KRbAu2 in Fm-3m (-2.4% biaxial strain in the (001) plane) was studied in DFT (PBE), where its cell volume per atom equals 33.7 Å^3/atom.

Within PET-OMat-S (machine-learned potential), zirconium tantalum titanium silicide (ZrTaTi2Si4) in Pmm2 (9 GPa) is found to have a cell volume per atom of 15.1 Å^3/atom.

Cd2PI in P3m1 (-0.8% isotropic strain within the (0001) plane) was studied in rev-vdW-DF2, where its cell volume per atom equals 31.5 Å^3/atom.

Within DFT (PBEsol), HfTiSe2Te2 in P2/m is found to have a cell volume per atom of 24.9 Å^3/atom.

hafnium tungsten molybdenum nitride (HfWMo2N4) in P3m1 (2.5 GPa) was studied in DFT (PBEsol), where its cell volume per atom equals 10.2 Å^3/atom.

ordered Sn0.5Si0.5 in Pmma was studied in DFT (PBE), where its cell volume per atom equals 27.7 Å^3/atom.

Within PET-MAD-S 1.6 (machine-learned potential), AlMgSe2I in P2/m is found to have a cell volume per atom of 27.7 Å^3/atom.

Within PET-OMat-S (machine-learned potential), lead cadmium sulfide (PbCdS2) in P3m1 is found to have a cell volume per atom of 30.8 Å^3/atom.

AlB5P6 in Cm (-1.6% uniaxial strain along [100]) was studied in PET-OMat-S (machine-learned potential), where its cell volume per atom equals 13.0 Å^3/atom.

Within GFN1-xTB (tight binding), Ga3AlO6 in R3 is found to have a cell volume per atom of 10.3 Å^3/atom.

As measured, Ni2Si (P63/mmc) at ambient pressure has a volume of 10.51 Å³/atom (diffraction). Within CHGNet 0.3.0 (machine-learned potential), nickel silicide (Ni2Si) in P-62m (5 GPa) is found to have a cell volume per atom of 10.7 Å^3/atom.

Within DFT-LDA, ordered SnS0.5Se0.5 in P4/mmm (2 GPa) is found to have a cell volume per atom of 23.8 Å^3/atom.

In the lab, IrTe2 (C2) shows a volume of 23.77 Å³/atom (100 K, diffraction). 1T-IrTe2 was studied in rVV10, where its cell volume per atom equals 25.9 Å^3/atom.

In the lab, NiSi2 (Fm-3m) at ambient pressure shows a volume of 13.17 Å³/atom (diffraction). CaF2-type NiSi2 (4 GPa) was studied in GFN1-xTB (tight binding), where its cell volume per atom equals 14.4 Å^3/atom.

Within PET-OMat-S (machine-learned potential), ordered Zr0.5Ti0.5S2 in R-3m is found to have a cell volume per atom of 18.0 Å^3/atom.

Experiment gives unstrained V4Zn5 (I4/mmm) a volume of 14.22 Å³/atom (diffraction). V4Zn5 intermetallic in I4/mmm (-1.6% isotropic strain within the (001) plane) was studied in DFT-LDA, where its cell volume per atom equals 12.7 Å^3/atom.

ZnMgSiGeO6 in R3 (under uniaxial strain of +1% in the [0001] direction) was studied in DFT (PBE), where its cell volume per atom equals 9.7 Å^3/atom.

Within MACE-MPA-0+D3(BJ) (machine-learned potential), Ga6PAs5 in Cm (-2.25% isotropic strain within the (001) plane) is found to have a cell volume per atom of 21.7 Å^3/atom.

Within rSCAN, VNb4C2N3 in P-6m2 is found to have a cell volume per atom of 10.8 Å^3/atom.

In the lab, unstrained Ni3Sn4 (C2/m) shows a volume of 17.86 Å³/atom (diffraction). Ni3Sn4 intermetallic in C2/m (-3% isotropic strain within the (100) plane) was studied in DFT (PBEsol), where its cell volume per atom equals 17.0 Å^3/atom.

ordered Sn0.5Ge0.5Se2 in P-3m1 (+1% isotropic strain within the (0001) plane) was studied in PBE+D3(BJ), where its cell volume per atom equals 23.9 Å^3/atom.

barium strontium niobium oxide (BaSrNb2O6) in P4/mmm (20 GPa) was studied in DFT (PBEsol), where its cell volume per atom equals 12.1 Å^3/atom.

Within DFT (PBEsol), zinc manganese telluride (ZnMnTe2) in Cm is found to have a cell volume per atom of 28.4 Å^3/atom.

cesium lead selenide (Cs2PbSe3) in C2/m (1.5 GPa) was studied in WC, where its cell volume per atom equals 34.8 Å^3/atom.